NiAs-type AlAs (space group P63/mmc) by MACE-MPA-0 (machine-learned potential) -> volume 18.6 Å³/atom; vs experimental value: AlAs (F-43m): volume 22.67 Å³/atom (diffraction)
Sc3CuIn2 (space group P4/mmm) by HSE12 -> volume 20.7 Å³/atom
Cu6InSn (space group P-6m2) by MACE-MPA-0 (machine-learned potential) -> volume 14.4 Å³/atom
Zn2Si (space group Fm-3m) by DFT-HSE06 -> volume 17.2 Å³/atom
MgY2SiO6 (space group I4/m) by SevenNet-0 (machine-learned potential) -> volume 10.5 Å³/atom
K2CdSiSe4 (space group I-42m) by SCAN -> volume 27.0 Å³/atom
YAgSSe (space group P21) by DFT-PBEsol -> volume 22.2 Å³/atom
GdRbS2 (space group R-3m) by DFT-PBEsol -> volume 27.0 Å³/atom; vs experimental value: volume 27.71 Å³/atom (293 K, diffraction)
Na2ZnPbSeS3 (space group Cm) by PET-OMAD-S (machine-learned potential) -> volume 26.2 Å³/atom
Cd4HgO5 (space group I4/m) by MACE-MPA-0 (machine-learned potential) -> volume 13.9 Å³/atom
B5P2AsBi2 (space group C2), 20 GPa by DFT-PBEsol -> volume 13.1 Å³/atom
InCuHgSiS4 (space group I-4) by HISS -> volume 22.4 Å³/atom